According to DFT-PBEsol, the Sb_Ta defect in AlB2-type tantalum diboride (6.25% Sb substitution) has a density of states within about 0.4 eV of the Fermi level of 0.320 states/eV per atom.
At the DFT-HSE06 level, a (11-20)-oriented surface of ScInS2 [P63/mmc, No. 194] (5.5 Å slab) shows a calculated band gap of 1.89 eV.
According to MACE-MPA-0 (machine-learned potential), a (0 1 0)-oriented surface of NiCu5 [Amm2, No. 38] (6.3 Å slab) has a surface energy of 1.62 J/m².
According to r2SCAN+SOC, Zn4AuP7 [P1, No. 1] (dopants on nearby sites) (remark: doubtful: it includes the strain energy of another functional's geometry) has an interaction energy of the pair (negative for attraction) of -0.658 eV.
According to DFT-HSE06, the Cd_Zn defect in ZnSnSi2O7 [C2/c, No. 15] (1-in-4 replacement) has a lattice constant a of 6.541 Å, a lattice constant b of 8.447 Å, a lattice constant c of 9.383 Å, a mean distance from the doped site to its 6 nearest neighbours of 2.277 Å and a change in volume per atom of 1.687 %.
At the BLYP level, a (10-11)-oriented film of Fe3SnGe (roughly 8 angstroms thick, using the ordered phase's crystallographic axes, outermost iron atoms replaced by cobalt) shows a net magnetic moment of 1.08 μB per atom.
According to DFT-HSE06, the V_Y (q = 0) defect in Y3CuSiSe7 [P63, No. 173] (24-atom host supercell, chemical potentials taken from the elemental phases) (remark: doubtful: it includes the strain energy of another functional's geometry) has a formation energy of 8.45 eV.
According to DFT-r2SCAN, the Cd_Al defect (10-fold site) in LaAl [Cmcm, No. 63] (1-in-16 replacement) has a density of states within about 0.4 eV of the Fermi level of 0.619 states/eV per atom.
According to MS-PBEl, the Ta_Zr defect in barium zirconate (BaZrO3) [I4/mcm, No. 140] (1-in-8 replacement) (remark: doubtful) has a net spin moment of the cell of 0.257 μB and a largest spin moment on one atom of 0.062 μB.
At the N12 level, Heusler NbCo2Al shows a density of states within about 0.4 eV of the Fermi level of 0.544 states/eV per atom, a spin polarisation near the Fermi level of 10.15 % and a largest spin moment on one atom of 0.976 μB. Measurements on it find an ordered moment of 0.67 μB (for Co).
According to DFT (LDA), a (0 1 0)-oriented surface of TiPt2 [Immm, No. 71] (7.5 Å slab) has a density of states within about 0.2 eV of the Fermi level of 1.123 states/eV per atom.
According to rMS-RPBEl, ScNi7 [P-6m2, No. 187] has a density of states within about 0.4 eV of the Fermi level of 1.102 states/eV per atom, a spin polarisation near the Fermi level of -55.35 % and a largest spin moment on one atom of 0.484 μB.
At the BEEF-vdW level, a (1 1 0)-oriented surface of PdNiCu4 [P4/mmm, No. 123] (9.4 Å slab) (remark: doubtful) shows a density of states within about 0.2 eV of the Fermi level of 0.461 states/eV per atom.
At the DFT-HSE06 level, the (100) surface of AcZn2VN4 [I-42m] (8.0 Å film) shows a surface energy of 1.43 J/m².
According to rev-vdW-DF2, Sc2SbO2 [I4/mmm, No. 139] has a density of states within about 0.4 eV of the Fermi level of 0.133 states/eV per atom.
According to r2SCAN-L, the Ge_P defect (site 2 of 2) in In5P3As2 [C2/m, No. 12] (1-in-9 replacement) has a density of states within about 0.4 eV of the Fermi level of 0.477 states/eV per atom.